Simulation summary

| Formula | Space group | System | expt. | Functional | Remark | Result |
|---|---|---|---|---|---|---|
| hexagonal SrGa₂ (strontium digallide) | P6/mmm | - | - | DFT-PBEsol | - | elastic constant C13 20.95 GPa; elastic constant C33 67.91 GPa; elastic constant C44 28.95 GPa; Poisson's ratio (Hill average) 0.207; longitudinal speed of sound in a polycrystal 4.299 km/s; transverse speed of sound in a polycrystal 2.613 km/s |
| tetragonal AtLu₃O₄ | P4/mmm | - | - | DFT-r2SCAN | - | computed smallest direct gap 1.812 eV |
| In2Ga2BAs5 | C2 | - | - | BEEF-vdW | doubtful: it includes the strain energy of another functional's geometry | energy relative to the I-4m2 order -0.787 meV/atom |
| HfPd2In | P4/mmm | - | - | r2SCAN+SOC | - | density of states within about 0.2 eV of the Fermi level 0.457 states/eV per atom; mean Fermi velocity 4.539 10⁵ m/s |
| trigonal CdPb₅Se₃Te₃ | P3m1 | - | - | DFT-HSE06 | - | computed smallest direct gap 1.012 eV; hole mass (harmonic mean over directions) 0.207 m_e |
| CeIrCoSi2 | F222 | - | - | DFT-PBEsol | - | computed band gap 0.00 eV |
| orthorhombic cesium lead bromide | - | uniaxial ε_[010] = -2.4%, ε⊥ = 0 | - | rSCAN | - | median energy of the optical transitions 6.400 eV |
| orthorhombic intermetallic FeAu₂In | Pmmm | +1.5% [100] uniaxial strain | - | PET-OMat-S (machine-learned potential) | - | volume 17.6 Å³ per atom |
| tetragonal intermetallic Al₅MoRh₄ | P4/mmm | - | - | PBEsol+DMFT | - | largest lasting moment of a d shell in the paramagnet 0.454 μB; largest instantaneous moment of a d shell 1.809 μB; mass enhancement of the quasiparticles 1.250 |
| Hf2InN | P63/mmc | - | - | DFT-PBEsol | - | volume 16.3 Å³ per atom |
| rhombohedral CdIn₂O₆Si | R3 | +1.5% [0001] uniaxial strain | - | rMS-RPBEl | - | computed band gap 1.56 eV |
| In2AlGaSe6 | P1 | +2.25% uniaxial strain along [001] | - | DFT-HSE06 | - | computed band gap 1.98 eV |
| monoclinic La₂SiO₅ (lanthanum oxyorthosilicate) | C2/c | (001)-plane biaxial strain: +1.5% | - | r2SCAN+SOC | - | volume 16.6 Å³ per atom |
| rhombohedral aluminum indium sulfide (AlInS₂) | R3m | - | - | DFT-PBEsol | without LO-TO splitting | top optical phonon 397 cm⁻¹ |
| tetragonal intermetallic HfCrAl₆ | P4/mmm | - | - | DFT-PBEsol | without LO-TO splitting | top optical phonon 353 cm⁻¹ |
| monoclinic Bi₆S₂Te₇ | C2/m | (100)-plane biaxial strain: -3% | - | GW (G0W0@r2SCAN) | - | computed band gap 0.95 eV |
| TiAgB | P-3m1 | - | - | DFT (LDA) | - | density of states within about 0.2 eV of the Fermi level 0.548 states/eV per atom |
| GaAlSTeSe | P1 | P1 order with 43% unlike pairs | - | PET-OMAD-S (machine-learned potential) | - | energy of formation -0.60 eV per atom |
| rhombohedral potassium niobate | R3m | (11-20)-plane biaxial strain: -1.5% | unstrained KNbO3 (P4mm): volume = 12.98 Å³/atom (diffraction) | DFT-r2SCAN | - | volume 12.8 Å³ per atom |
| orthorhombic sodium silver selenide (NaAgSe) | Cmme | - | - | PBEsol+D3(BJ) | doubtful: it includes the strain energy of another functional's geometry | energy of formation -0.44 eV per atom |
| rhombohedral Pb₃Se₃Sn₂Te₂ | R-3m | - | - | PET-MAD-S 1.6 (machine-learned potential) | without LO-TO splitting | top optical phonon 156 cm⁻¹ |
| trigonal intermetallic CoAu₂CuSn₄ | P3m1 | - | - | DFT-PBEsol | - | energy of formation -0.15 eV per atom |
| beta-magnesium molybdate | - | (001)-plane biaxial strain: -0.75% | unstrained MgMoO4 (C2/m): volume = 13.23 Å³/atom (293 K, diffraction) | DFT-HSE06 | - | volume 13.3 Å³ per atom |
| tetragonal Ni₈ScTi₂Zn₄Zr | I4/mmm | - | - | PET-OMat-S (machine-learned potential) | - | bulk modulus 144 GPa |
| monoclinic C₃H₉Br₂IS | C2/c | - | - | BEEF-vdW | doubtful: it includes the strain energy of another functional's geometry | energy of formation -0.26 eV per atom |
| trigonal Se₄TaTe₂Ti₂ | P3m1 | (0001)-plane biaxial strain: +1% | - | r2SCAN+D3(BJ) | - | computed band gap 0.00 eV |
| Ca3PtPd8 | R-3m | - | - | PET-OMAD-S (machine-learned potential) | - | volume 17.9 Å³ per atom |
| ScCoF6 | R-3 | - | - | DFT-r2SCAN | - | energy of formation -3.16 eV per atom |
| Ti4TaCu5 | P4/mmm | - | - | PET-OMat-S (machine-learned potential) | - | bulk modulus 129 GPa |
| C2N2S3 | Pnma | - | - | r2SCAN+D3(BJ) | doubtful: it relaxed to a cell whose proportions differ from the given one's by over 8% | hole mass (harmonic mean over directions) 2.593 m_e |
| Ni3In | Pm-3m | spins ferromagnetic | - | DFT-r2SCAN | - | volume 12.7 Å³ per atom |
| rhombohedral AlN₄SbSi | R3 | - | - | DFT (LDA) | - | computed band gap 1.64 eV |